Calculated properties

- HoNb3O6 (Cm), temperature: 300: Boltzmann equation in PET-OMat, on a structure that the potential relaxed and DFT didn't Tr(κ_L)/3 at 300 K (BTE, ML interatomic potential) 22.69 W/(m K), κ_L along the highest-κ_L direction (BTE, MLIP, 300 K) 29.66 W/(m K), smallest eigenvalue of κ_lat (ML potential, phonon BTE, T = 300 K) 9.99 W/(m K), anisotropy factor κ_lat(max)/κ_lat(min) at T = 300 K from the BTE with MLIP force constants 2.97, MLIP-BTE average κ_lat at 300 K with no isotope scattering 22.72 W/(m K), phonon ⟨Γ/ω⟩ at 300 K (MLIP, BTE) 0.53 %
- CaSi3F (No. 164): HSE06 calculated E_g (direct) 2.21 eV
- antiperovskite Sc3InB, nonmagnetic calculation: r2SCAN cell volume per atom 20.5 Å³ per atom [experimental value: Sc3InB (Pm-3m): volume = 18.96 Å³/atom (diffraction)]
- Tl2La2GeSiO8 (No. 4), temperature: 300: Boltzmann equation in r2SCAN mean κ_lat at T = 300 K obtained by solving the phonon Boltzmann equation with r2SCAN force constants 1.45 W/(m K), minimum over directions of the lattice thermal conductivity κ_l at 300 K from r2SCAN Boltzmann transport 1.37 W/(m K), anisotropy factor κ_lat(max)/κ_lat(min) at T = 300 K from the BTE with the r2SCAN meta-GGA 1.10, r2SCAN average phonon linewidth-to-frequency ratio at 300 K 2.8 %, off-diagonal share of the lattice thermal conductivity at 300 K from r2SCAN Boltzmann transport 20.64 %
- Na3Se4 (Pm): r2SCAN+rVV10 cell volume per atom 25.3 Å³ per atom
- Pt6AsS11 (No. 10): r2SCAN B_0 33 GPa
- (11-1)-oriented monoclinic molybdenum dioxide surface: r2SCAN WF 4.22 eV [experimental value: MoO2 (P21/c): work function = 5.9 eV (photoemission spectroscopy)]
- mercury sulfide (No. 15): r2SCAN density 7.58 g/cm3, E_hull (compound itself excluded from the hull) 10 meV/atom, cohesive energy (E_coh) 1.94 eV per atom [experimental value: HgS (phase not stated): density = 7.73 g/cm³, cohesive energy = 2.04 eV per atom (298 K)]